MgZnO2 [Pmm2], Ag substituting for Zn (site 2 of 3), 1 in 8 / DD-RSH-CAM / calculated widest gap near the Fermi level: 1.877 eV / net spin moment of the cell: 1 μB / largest spin moment on one atom: 0.342 μB; vs measured: MgZnO2 (alloy, P63mc): band gap 4.5 eV (film)
orthorhombic Cd₂SnO₄ / vdW-DF-cx / calculated widest gap near the Fermi level: 0.548 eV / calculated gap between filled and empty levels: 0.548 eV
NaCaLaF₆ [P3, no. 143] / DFT-HSE06 / calculated widest gap near the Fermi level: 9.563 eV / calculated gap between filled and empty levels: 9.563 eV
Ca₂VMnO₇ [Cm, no. 8], neutral O monovacancy (site 5 of 5), supercell size: 33 atoms / DFT-PBEsol (remark: doubtful) / calculated widest gap near the Fermi level: 0.689 eV
TlCdF2Cl [P4mm] / optB88-vdW / calculated widest gap near the Fermi level: 2.381 eV / calculated gap between filled and empty levels: 2.381 eV
Ba₂V₃O₉ [P2₁, no. 4], Ti on the vanadium site (site 3 of 3), on 1 of 6 sublattice sites / DFT-HSE06 / calculated widest gap near the Fermi level: 3.398 eV / calculated gap between filled and empty levels: 3.398 eV / net spin moment of the cell: 1 μB / largest spin moment on one atom: 0.792 μB
TlO₃Cl [R3m, no. 160], neutral Tl monovacancy, supercell size: 35 atoms / DFT-HSE06 / calculated widest gap near the Fermi level: 5.784 eV / calculated gap between filled and empty levels: 0.000 eV
ZnTe [R-3m] / r2SCAN+D3(BJ) / calculated widest gap near the Fermi level: 1.258 eV / calculated gap between filled and empty levels: 1.258 eV; vs measured: ZnTe (cubic, F-43m): band gap 2.25 eV (300 K)
CdZnGeO₄ [Cm, no. 8], neutral O monovacancy (site 2 of 8), supercell size: 28 atoms / DD-PBE0 / calculated widest gap near the Fermi level: 3.020 eV / calculated gap between filled and empty levels: 3.020 eV
stannite Ag₂ZnSnS₄ / DFT-HSE06 / calculated widest gap near the Fermi level: 1.381 eV / calculated gap between filled and empty levels: 1.381 eV
NiBiF₅ [C2/c, no. 15], Pb on the Bi site, on 1 of 4 sublattice sites / PBEsol+U (remark: not the ground state) / calculated widest gap near the Fermi level: 3.359 eV / calculated gap between filled and empty levels: 0.106 eV
MgCdSSe [P3m1, no. 156], Sb on the S site (next to 3 Cd and 1 Mg), on 1 of 8 sublattice sites / DFT-PBEsol (remark: doubtful: the moment doesn't fit the electron count, so bands are partly filled on this k-mesh) / calculated widest gap near the Fermi level: 0.690 eV / calculated gap between filled and empty levels: 0.000 eV
Ga₅Al₂N₇ [Imm2, no. 44], O on the N site (site 2 of 4), with 7.14% oxygen / DFT-HSE06 / calculated widest gap near the Fermi level: 2.805 eV / calculated gap between filled and empty levels: 0.000 eV
BGO (Bi₄Ge₃O₁₂) / DFT-HSE06 / calculated widest gap near the Fermi level: 4.977 eV / calculated gap between filled and empty levels: 4.977 eV; vs measured: band gap 4.1 eV (eulytite, 298 K, approximate value)
Rb5AuO2Po [P4/mmm], neutral O vacancy, 36-atom cell / DD-r2SCANH / calculated widest gap near the Fermi level: 2.202 eV / calculated gap between filled and empty levels: 2.202 eV
Cd₆SSe₂Te₃ [Pmm2, no. 25], neutral S interstitial, supercell size: 24 atoms / GW (G₀W₀@r2SCAN) / calculated widest gap near the Fermi level: 1.579 eV / calculated gap between filled and empty levels: 1.579 eV
Na2PdH4 [I4/mmm] / GW (G₀W₀@r2SCAN) / calculated widest gap near the Fermi level: 3.955 eV / calculated gap between filled and empty levels: 3.955 eV
YSc₄CuS₈ [R3m, no. 160], Br on the S site (next to 1 Cu and 3 Sc), on 1 of 16 sublattice sites / WC / calculated widest gap near the Fermi level: 1.023 eV / calculated gap between filled and empty levels: 0.000 eV
orthorhombic BeSiN2 [Pna21], Cl substituting for N (site 1 of 2), 6.25% Cl / DD-r2SCANH (remark: doubtful) / calculated widest gap near the Fermi level: 3.606 eV
BaB2GeO6 [R-3], S substituting for O, 1 in 24 / r2SCAN+rVV10 / calculated widest gap near the Fermi level: 4.069 eV / calculated gap between filled and empty levels: 4.069 eV
MgCd5Te6 [P-4m2], neutral Cd vacancy (site 2 of 3), 24-atom cell / BEEF-vdW (remark: doubtful) / calculated widest gap near the Fermi level: 0.828 eV
LiTl₂FeF₆ [Fm3̄m, no. 225], neutral Fe monovacancy, supercell size: 40 atoms / DD-r2SCANH / calculated widest gap near the Fermi level: 2.633 eV / calculated gap between filled and empty levels: 2.633 eV / net spin moment of the cell: 14 μB / largest spin moment on one atom: 4.331 μB
In3Al2P4Sb [Cm], neutral In vacancy (site 3 of 3), 30-atom cell / DFT-HSE06 (remark: doubtful) / calculated widest gap near the Fermi level: 0.636 eV / net spin moment of the cell: 1 μB
YVO₄ [C2/c, no. 15], Nb on the Y site, on 1 of 4 sublattice sites / DFT-PBEsol (remark: doubtful: it relaxed to a cell whose proportions differ from the given one's by over 8%) / calculated widest gap near the Fermi level: 2.154 eV / calculated gap between filled and empty levels: 0.000 eV; vs measured: undoped YVO4 (zircon, I41/amd): band gap 3.8 eV (single crystal, optical absorption and reflectance)
Cs₂HfF₄Cl₂ [C2/m, no. 12], neutral F monovacancy, supercell size: 36 atoms / HSEsol / calculated widest gap near the Fermi level: 4.847 eV / calculated gap between filled and empty levels: 1.588 eV / net spin moment of the cell: 1 μB
ZrP₂O₆F₂, 2D form / HISS / calculated widest gap near the Fermi level: 7.138 eV / calculated gap between filled and empty levels: 7.138 eV
Ag₂SiS₃ [Cc, no. 9], Cd on the Ag site (site 1 of 2), on 1 of 12 sublattice sites / DFT-r2SCAN / calculated widest gap near the Fermi level: 1.031 eV / calculated gap between filled and empty levels: 0.278 eV
BaCu₂GeSe₄ [P3₁21, no. 152], Hg on the Cu site, on 1 of 6 sublattice sites / DFT-HSE06 / calculated widest gap near the Fermi level: 0.864 eV / calculated gap between filled and empty levels: 0.000 eV; vs measured: undoped BaCu2GeSe4 (P3121): band gap 1.88 eV (powder)
beta-MgMoO4 [C2/m], Ta substituting for Mo (site 2 of 2), 1 in 4 / WC / calculated widest gap near the Fermi level: 3.257 eV / calculated gap between filled and empty levels: 0.000 eV; vs measured: MgMoO4 (C2/m): optical gap 4.97 eV (the energy at which the edge's Urbach tails converge, from 100 to 500 K, by optical absorption, on a single crystal)
ZnWO4 [P2/c] / LMBJ / calculated widest gap near the Fermi level: 4.067 eV / calculated gap between filled and empty levels: 4.067 eV
TlMnAlF₆ [P312, no. 149], Cl on the F site, on 1 of 18 sublattice sites / DFT-HSE06 / calculated widest gap near the Fermi level: 5.184 eV / calculated gap between filled and empty levels: 5.184 eV / net spin moment of the cell: 15 μB / largest spin moment on one atom: 4.465 μB
MgCdZnS3 [Cm], neutral Cd vacancy, 36-atom cell / DFT-HSE06 / calculated widest gap near the Fermi level: 2.503 eV / net spin moment of the cell: 2 μB / largest spin moment on one atom: 0.484 μB